DFT (r2SCAN) gives monoclinic Ca<sub>2</sub>HfTiO<sub>6</sub> (P2<sub>1</sub>/c) a cohesive energy with SOC of 6.73 eV atom⁻¹.

DFT (r2SCAN) gives tetragonal SrMgZnIn<sub>2</sub> (I4mm) an average Bader volume of Sr of 21.9 Å^3, an average Bader volume of Mg of 10.7 Å^3, an average Bader volume of Zn of 28.6 Å^3 and an average Bader volume of In of 33.7 Å^3.

DFT (r2SCAN) gives monoclinic CoPd<sub>2</sub>Al<sub>8</sub> (C2/m) an unscreened Drude plasma energy of 4.60 eV, a lowest unscreened intraband plasma energy over electric-field directions of 3.98 eV, a lowest plasmon energy of 16.99 eV, a −ε<sub>1</sub>/ε<sub>2</sub> at 633 nm of 0.01, a solar energy absorption of an opaque layer of 40 % and a visible transmittance T<sub>vis</sub> at a film thickness of 10 nm of 22 %.

DFT (r2SCAN) predicts that neodymium ruthenium phosphide (NdRu2P2) (I4/mmm) has a K<sub>0</sub> of 106 GPa.

DFT (r2SCAN) predicts that hexagonal Co<sub>2</sub>NbGa (P6<sub>3</sub>/mmc) has a net magnetic moment μ of 0.00 μB/atom. When Co2NbGa (L2_1, Fm-3m) is measured, the saturation moment per atom is 0.347 μB.

DFT (r2SCAN) gives hexagonal TaCuAu (P-6m2) an interband imaginary permittivity ε″ at 0.5 eV of 12, an interband imaginary permittivity ε″ at 0.75 eV of 13, an interband imaginary permittivity ε″ at 1 eV of 17, an interband imaginary permittivity ε″ at 1.25 eV of 21, an interband imaginary permittivity ε″ at 1.5 eV of 33 and an interband imaginary permittivity ε″ at 2 eV of 38.

r²SCAN+rVV10 shifted to the HSE06 gap predicts that rubidium yttrium uranium selenide (Rb4Y3USe8) (R-3m) has a computed E<sub>onset</sub> − E<sub>g</sub> of 0.00 eV, a direct optical absorption onset E<sub>onset</sub> at 10 μm⁻¹ of 3.97 eV, a direct absorption coefficient at 589 nm of 3.5 per μm and an ideal solar cell efficiency for a 0.5 μm thick absorber with direct absorption only of 32.0 %.

DFT (r2SCAN) predicts that monoclinic Cu<sub>2</sub>ZrTeSe<sub>2</sub> (C2/m) has a computed lowest direct bandgap of 0.48 eV and a computed band gap with SOC of 0.20 eV.

r²SCAN+rVV10 gives monoclinic K<sub>3</sub>LaSb<sub>2</sub>Te<sub>6</sub> (C2/m) a La-site V<sub>zz</sub> of 3.53 ×10²¹ V/m², an asymmetry parameter of the electric field gradient at La of 0.06, a magnitude of C<sub>Q</sub>(La) of 17.6 MHz, a highest La NQR frequency of 3.77 MHz, a Sb-site V<sub>zz</sub> of -1.67 ×10²¹ V/m² and an asymmetry parameter of the electric field gradient at Sb of 0.09.

DFT (r2SCAN) predicts that monoclinic Sc<sub>6</sub>SiTe<sub>3</sub>S<sub>2</sub> (C2/m) has a worst-axis resistivity scaling figure of merit ρ<sub>0</sub> × λ of 55.3 ×10⁻¹⁶ Ω m².

DFT (r2SCAN) gives hexagonal La<sub>6</sub>PdGa<sub>2</sub> (P-62m) a shear modulus μ of 16.2 GPa, an elastic modulus (E) of 43.8 GPa, a Poisson's coefficient ν of 0.35, a volumetric mass density of 6.70 g/cc, a bulk modulus −V(∂P/∂V) of 48.7 GPa and an A<sub>U</sub> of 1.3.

DFT (r2SCAN) predicts that tetragonal Li<sub>2</sub>AmSiO<sub>4</sub> (I-42m) has an E<sub>f</sub> of -2.76 eV atom⁻¹.

DFT (r2SCAN) predicts that 193Ir Mössbauer spectroscopy of monoclinic Ir<sub>3</sub>Si<sub>5</sub> (P2<sub>1</sub>/c) has an average isomer shift relative to Ir metal of 0.44 mm/s.

DFT (r2SCAN) gives Sc5PSe4 (I4/m) an E<sub>f</sub> of -1.84 eV atom⁻¹.

DFT (r2SCAN) gives Sc2VIr5B2 (P4/mbm) a 2p orbital population per B atom (occupied states) of 2.6 and a barycentre of the filled part of the B 2p band referenced to the Fermi energy of -5.63 eV.

r²SCAN+U predicts that BaNiCo2Cl8 (P-3) has an E<sub>f</sub> of -1.47 eV atom⁻¹.

DFT (r2SCAN) gives tetragonal Ru<sub>3</sub>RhAl<sub>4</sub> (I4/mmm) a Rh-site V<sub>zz</sub> of 1.05 ×10²¹ V/m², an asymmetry parameter of the electric field gradient at Rh of 0.00, an Al-site V<sub>zz</sub> of -0.29 ×10²¹ V/m², an asymmetry parameter of the electric field gradient at Al of 0.96, a magnitude of C<sub>Q</sub>(Al) of 1.03 MHz and a highest Al NQR frequency of 0.274 MHz.

DFT (r2SCAN) predicts that monoclinic Ca<sub>4</sub>AgGa (C2/c) has a R at λ = 450 nm of 64 %, a R at λ = 550 nm of 67 %, a R at λ = 633 nm of 68 % and a R at λ = 650 nm of 68 %.

DFT (r2SCAN) gives orthorhombic YZrS<sub>3</sub> (Pnma) a normalized volume derivative of the magnetic moment, (V/M)(dM/dV) of 1.44 and a bulk modulus −V(∂P/∂V) of 92.2 GPa.

DFT (r2SCAN) predicts that hexagonal La<sub>2</sub>Mn<sub>3</sub>Cu<sub>9</sub>As<sub>7</sub> (P-6) has a volume of 16.3 A^3/atom. In the lab, it shows a volume of 16.37 Å³/atom (173 K, diffraction).

r²SCAN+rVV10 predicts that monoclinic C<sub>6</sub>H<sub>16</sub>MgO<sub>8</sub> (P2<sub>1</sub>/c) has an E<sub>f</sub> of -0.90 eV atom⁻¹.

DFT (r2SCAN) predicts that cubic PdIn<sub>5</sub>S<sub>8</sub> (F-43m) has an average Bader volume of Pd of 22.2 Å^3, an average Bader volume of In of 16.1 Å^3 and an average Bader volume of S of 26.5 Å^3.

DFT (r2SCAN) gives orthorhombic ScNiIn<sub>2</sub> (Cmcm) a mean net atomic charge of Sc from Bader analysis of 1.52 e, a mean net atomic charge of Ni from Bader analysis of -0.93 e and a mean net atomic charge of In from Bader analysis of -0.29 e.

r²SCAN+rVV10 predicts that trigonal Gd<sub>2</sub>PbAt<sub>2</sub> (P-3m1) has an n-type DOS effective mass of 1.2 m_e, a N<sub>c</sub> at 300 K of 3.4e+19 cm^-3, an energy of the next same-spin conduction band above the lowest conduction band of 0.84 eV, a hole mass of 0.86 m_e, a DOS effective mass m*<sub>DOS</sub> (holes) of 1.8 m_e and a hole effective density of states (Nv) at 300 K of 5.9e+19 cm^-3.